Within rev-vdW-DF2, SeO2 [P42/mbc] is found to have a lattice constant a of 8.332 Å and a lattice constant c of 5.129 Å. Experimentally, SeO2 (P42/mbc) has a = 8.35, c = 5.05 Å (tetragonal). Within r2SCANh, Ag₇PbP₃S₁₂ [P2₁/c] is found to have a volume of 22.0 Å³/atom. Measurements on it find a volume of 21.37 Å³/atom (293 K, diffraction). Sc5Sn3 [P63/mcm] was studied in PET-MAD (a learned potential that was trained on r2SCAN), at its own relaxed structure and not DFT's, where its volume equals 23.5 Å³/atom. Experiment gives it a volume of 22.85 Å³/atom (diffraction). Within r2SCAN+D3, Nb3Ir [Pm-3n] is found to have a volume of 16.8 Å³/atom. Experimentally, it has a volume of 16.92 Å³/atom (diffraction). Within PBEsol, Ba2YInTe5 [Cmc21] is found to have a formation energy of -1.31 eV/atom. spinel cadmium chromite was studied in HSEsol, where its static dielectric constant equals 9.6. Within evGW0, CsCl-type TlBr [Pm-3m] (on the r2SCAN+rVV10 structure) is found to have a calculated least direct gap of 3.41 eV. Experimentally, TlBr (Pm-3m) has a smallest direct gap of 3.05 eV (optical). Within PBE, defect chalcopyrite mercury gallium selenide [I4̄] is found to have a lattice constant a of 5.867 Å and a lattice constant c of 11.018 Å. Measurements on it find a = 5.715, c = 10.78 Å (defect chalcopyrite, 298 K). Ba₅Ta₄O₁₅ [P3̄m1] was studied in vdW-DF2, where its calculated band gap equals 3.08 eV. Experimentally, Ba5Ta4O15 (P-3m1) has a band gap of 4.5 eV (powder, diffuse reflectance). Within revPBE, ferroelectric sodium nitrite is found to have a lattice constant a of 3.821 Å, a lattice constant b of 5.578 Å and a lattice constant c of 5.737 Å. When it is measured, a = 3.518, b = 5.382, c = 5.535 Å (120 K, on the paper's own axes). Within PBE0, AgAsSe₂ [R3̄m] is found to have a volume of 21.5 Å³/atom. Experimentally, it has a volume of 22.54 Å³/atom (diffraction). Within r2SCAN0, NaV₂O₄ [C2/c] is found to have a volume of 11.6 Å³/atom. Measurements on it find a volume of 11.58 Å³/atom (293 K, diffraction). BaGa₄Se₇ (BGSe) [Pc] was studied in HSE06+D3, where its formation energy equals -1.03 eV/atom. In₄Te₃ (tetraindium tritelluride) [Pnnm] (on the r2SCAN+rVV10 structure) was studied in HSE06, where its calculated band gap equals 0.48 eV. Experimentally, In4Te3 (Pnnm) has a band gap of 0.46 eV. Within BEEF-vdW, olivine-type Mg₂GeSe₄ is found to have a volume of 25.1 Å³/atom. Mo₂BC (molybdenum borocarbide) [Cmcm] was studied in PBE+D3, where its formation energy equals -0.31 eV/atom. brucite magnesium hydroxide was studied in r2SCAN0, where its elastic constant C33 equals 63.0 GPa, its elastic constant C44 equals 28.3 GPa and its elastic constant C66 equals 64.2 GPa. When it is measured, the C33 is 46.3 GPa (brucite, trigonal, single crystal, 300 K, Brillouin scattering) and the C44 is 21.7 GPa (brucite, trigonal, single crystal, 300 K, Brillouin scattering). K2AgIn3Se6 [C2/c] was studied in PBEsol, where its volume equals 29.8 Å³/atom. Experimentally, K2AgIn3Se6 (C2/c) has a volume of 29.69 Å³/atom (293 K, diffraction). Within SCAN, Ce₃Al [P6₃/mmc] is found to have a magnetic moment of 1.02 μB/atom. Within BEEF-vdW, with its ensemble's spread, YNiAl [P6̄2m] is found to have a formation energy of -0.62 eV/atom. Within HSE06+D3, corundum-type vanadium sesquioxide is found to have a bulk modulus of 238 GPa. When it is measured, the bulk modulus is 171 GPa (karelianite, isothermal, pressure derivative assumed 4, high-pressure XRD). double perovskite strontium yttrium tantalate was studied in r2SCAN+rVV10, where its calculated least direct gap equals 4.47 eV. When it is measured, the optical gap is 4.7 eV (at room temperature, from the onset of optical absorption). K₃NaSn₃Se₈ [P4/nbm] (on the r2SCAN+rVV10 structure) was studied in G₀W₀@PBE, where its calculated band gap equals 2.68 eV. In the lab, K3NaSn3Se8 (tetragonal) shows a band gap of 2.2 eV. HfAu [P4/nmm] was studied in RPBE, where its lattice constant a equals 3.538 Å and its lattice constant c equals 6.433 Å. In the lab, HfAu (P4/nmm) shows a = 3.46 Å (TiCu type (B11)).